DFT results

Q: What does SevenNet-0+D3(BJ) (machine-learned potential) give for ordered WSe₁.₂₅Te₀.₇₅ [Cm] (+1.6% isotropic strain within the (100) plane)?
A: The volume per atom is 22 Å^3/atom.

Task: estimate the PBE+U result for Hg₃Rh₃GdGe₄ [P6̄m2].
Answer: volume per atom 19 Å^3/atom

Task: estimate the TPSS result for hexagonal close-packed Ir (-3% isotropic strain within the (0001) plane).
Answer: volume per atom 14 Å^3/atom
Experimentally, unstrained Ir (Fm-3m) has a volume of 14.15 Å³/atom (diffraction).

Q: What does GGA-PBE give for SiO2 [Fd-3m] (-1% biaxial strain in the (110) plane)?
A: The volume per atom is 17 Å^3/atom.
In experiments on unstrained SiO2 (Fd-3m), the volume is 15.04 Å³/atom (diffraction).

Task: estimate the GGA-PBE result for Ru2Co4NiPt [P2/m] (+3% biaxial strain in the (010) plane).
Answer: volume per atom 13 Å^3/atom

Task: estimate the GGA-PBEsol result for Sn₃S₂Se [P3̄m1].
Answer: volume per atom 24 Å^3/atom

Task: estimate the GGA-PBEsol result for ordered Ga₀.₅Al₀.₅N [P3m1].
Answer: volume per atom 11 Å^3/atom

Task: estimate the GGA-PBE result for ordered Ga₀.₅Al₀.₅As [Cm] (atomic ordering with Cm symmetry).
Answer: volume per atom 24 Å^3/atom

Q: What does PET-MAD-S 1.6 (machine-learned potential) give for AlGa₃PAs₃ [Cm]?
A: The volume per atom is 22 Å^3/atom.

Q: What does PET-MAD-S 1.6 (machine-learned potential) give for WGeSi [I4mm] (+1.5% biaxial strain in the (001) plane)?
A: The volume per atom is 15 Å^3/atom.

Task: estimate the PET-OMat-S (machine-learned potential) result for alpha-Ti [P6₃/mmc].
Answer: volume per atom 17 Å^3/atom
In experiments on it, the volume is 17.66 Å³/atom (diffraction).

Task: estimate the GGA-PBE result for RhMn [Pm3̄m] (+2% isotropic strain within the (001) plane).
Answer: volume per atom 14 Å^3/atom
Experiment gives unstrained RhMn (Pm-3m) a volume of 14.10 Å³/atom (diffraction).

Q: What does MACE-MPA-0 (machine-learned potential) give for GaIn₂AlO₆ [P6̄m2]?
A: The volume per atom is 12 Å^3/atom.

Task: estimate the PET-OMat-S (machine-learned potential) result for IrCoSi₂ [P2₁].
Answer: volume per atom 12 Å^3/atom

Q: What does vdW-DF-cx give for alpha-PbO2-type MgH₂ (-1% isotropic strain within the (001) plane)?
A: The volume per atom is 10 Å^3/atom.
When unstrained MgH2 (P42/mnm) is measured, the volume is 10.27 Å³/atom (diffraction).

Q: What does r²SCAN give for marcasite-type RuSb₂ [Pnnm] (+2% isotropic strain within the (001) plane)?
A: The volume per atom is 22 Å^3/atom.
In experiments on unstrained RuSb2 (Pnnm), the volume is 21.05 Å³/atom (diffraction).

Task: estimate the MACE-MPA-0 (machine-learned potential) result for In2GaP3 [Imm2] (-0.75% uniaxial strain along [100]).
Answer: volume per atom 25 Å^3/atom

Task: estimate the PET-OMat-S (machine-learned potential) result for In₂Cs₂Br₃F₃ [R3m].
Answer: volume per atom 30 Å^3/atom

Task: estimate the GGA-PBEsol result for TiSiC2 [P3m1].
Answer: volume per atom 12 Å^3/atom

Q: What does SevenNet-0 (machine-learned potential) give for Sr₃As₄ [Fdd2]?
A: The volume per atom is 29 Å^3/atom.
Experimentally, it has a volume of 28.30 Å³/atom (diffraction).

Task: estimate the GGA-PBE result for WHfO₄ [P2₁] (+1.5% isotropic strain within the (001) plane).
Answer: volume per atom 11 Å^3/atom

Task: estimate the DFT-LDA result for HfNbV2O8 [C2/m] (spins alternating (110) planes).
Answer: volume per atom 11 Å^3/atom

Task: estimate the GGA-PBE result for C₃Si₅ [Pm].
Answer: volume per atom 13 Å^3/atom

Task: estimate the GGA-PBE result for AlMn₃B [Pm3̄m] (at 10 GPa).
Answer: volume per atom 11 Å^3/atom